First-principles data

We ran Stillinger-Weber (force field) on Cd2SeTe (space group R3m) (-1% biaxial strain in the (0001) plane) (remark: without LO-TO splitting) and found that its top optical phonon is 245 cm-1.
When La2GaAlO6 (space group P4/mmm) is calculated with PET-OMat-S (machine-learned potential) (remark: without LO-TO splitting), the top optical phonon is 665 cm-1.
We ran PET-OMAD-S (machine-learned potential) on orthorhombic Rb₆Cl₅Br (space group #65) (remark: without LO-TO splitting) and found that its top optical phonon is 157 cm-1.
We ran SevenNet-0 (machine-learned potential) on cubic SrRu₂HfO₆ (space group #225) (remark: without LO-TO splitting) and found that its top optical phonon is 707 cm-1.
When L12 TaIr₃ (space group #221) is calculated with r2SCAN (remark: without LO-TO splitting), the top optical phonon is 179 cm-1.
We ran PBEsol on CuPt-ordered InGaSb2 (space group R3m) (remark: without LO-TO splitting) and found that its top optical phonon is 206 cm-1.
When TiNbCN (space group P4/mmm) is calculated with PBEsol (remark: without LO-TO splitting), the top optical phonon is 610 cm-1.
We ran PBE on zinc-blende CuCl (space group F-43m) (remark: without LO-TO splitting) and found that its top optical phonon is 134 cm-1. In the lab, it shows a highest zone-centre phonon of 166 cm⁻¹ (4.2 K, inelastic neutron scattering).